{"formula": "zinc-blende ZnS", "sg": "F-43m", "xc": "BLYP", "electronic permittivity": 6.00, "experiment": "electronic permittivity 5.07 (zincblende)"}
{"formula": "potassium metavanadate (KVO₃)", "sg": "Pbcm, no. 57", "xc": "r2SCAN+D3", "electronic permittivity": 3.21}
{"formula": "Sr₅Nb₄O₁₅", "sg": "P-3c1, no. 165", "xc": "HSE06+D3", "electronic permittivity": 4.25}
{"formula": "CaNb2O6", "sg": "Pbcn", "xc": "revPBE", "electronic permittivity": 4.55}
{"formula": "zinc-blende gallium arsenide", "sg": "F-43m, no. 216", "case": "geometry: r2SCAN-rVV10", "xc": "r²SCAN", "electronic permittivity": 11.5, "experiment": "electronic permittivity 10.89 (300 K)"}
{"formula": "3C-gallium phosphide", "xc": "GGA-PBEsol", "electronic permittivity": 10.6, "experiment": "electronic permittivity 9.11"}
{"formula": "periclase (magnesium oxide)", "xc": "BLYP", "electronic permittivity": 3.14, "experiment": "electronic permittivity 2.95 (table mostly at 300 K)"}
{"formula": "CuN3", "sg": "I41/a", "xc": "RPBE", "electronic permittivity": 2.56}
{"formula": "calcite-type iron carbonate", "xc": "GGA-PBE", "electronic permittivity": 7.71}
{"formula": "rock-salt rubidium chloride", "xc": "LDA", "electronic permittivity": 2.52, "experiment": "electronic permittivity 2.18 (rock-salt, 300 K)"}
{"formula": "corundum-type Mg₄Ta₂O₉", "xc": "HSE06+D3", "electronic permittivity": 3.48}
{"formula": "BaZnF4", "sg": "Cmc21", "xc": "PBE+D3", "electronic permittivity": 2.51}
{"formula": "orthorhombic copper germanate", "case": "r2SCAN+U+rVV10 relaxed structure", "xc": "r2SCAN+U+rVV10 with independent particles and r2SCAN+U+rVV10's gap", "electronic permittivity": 3.92, "experiment": "electronic permittivity 3 (along y)"}
{"formula": "Na2W2O7", "sg": "Cmce", "xc": "HSE06+D3", "remark": "D3 may have made this false", "electronic permittivity": 3.00}
{"formula": "rock-salt barium selenide", "xc": "LDA", "electronic permittivity": 5.63, "experiment": "electronic permittivity 4.9 (rock-salt)"}
{"formula": "AlSb", "sg": "F-43m", "xc": "GGA-PBEsol", "electronic permittivity": 11.9, "experiment": "electronic permittivity 9.88 (cubic)"}
{"formula": "alpha′-NaV₂O₅", "xc": "GGA-PBE", "electronic permittivity": 6.86, "experiment": "electronic permittivity 4.9 (single crystal, along a, 300 K, oscillator fit to infrared reflectivity)"}
{"formula": "TlCl", "sg": "Pm-3m", "case": "on the r2SCAN+rVV10 structure", "xc": "r2SCAN+rVV10 with independent particles and G0W0's gap", "electronic permittivity": 4.74, "experiment": "electronic permittivity 5.1 (CsCl type, infrared reflectivity oscillator fit)"}
{"formula": "chalcopyrite zinc tin phosphide", "sg": "I-42d, no. 122", "case": "r²SCAN-relaxed geometry", "xc": "GGA-PBEsol", "remark": "on the structure from r²SCAN", "electronic permittivity": 12.6, "experiment": "electronic permittivity 8.08 (chalcopyrite, 300 K)"}
{"formula": "zinc-blende GaSb", "sg": "F-43m", "case": "on the r2SCAN+D4 structure", "xc": "r²SCAN", "electronic permittivity": 15.2, "experiment": "electronic permittivity 13.8 (300 K)"}
{"formula": "ceria (CeO₂)", "xc": "HSE06+D3", "electronic permittivity": 5.68, "experiment": "electronic permittivity 5.31 (fluorite)"}
{"formula": "rock-salt silver chloride", "sg": "Fm-3m, no. 225", "xc": "LDA", "electronic permittivity": 5.86, "experiment": "electronic permittivity 4.01 (NaCl type)"}
{"formula": "indium(I) bromide (InBr)", "sg": "Cmcm, no. 63", "xc": "GGA-PBEsol", "electronic permittivity": 8.89, "experiment": "electronic permittivity 6.5"}
{"formula": "Li2GeO3", "sg": "Cmc21", "xc": "RPBE", "electronic permittivity": 2.97}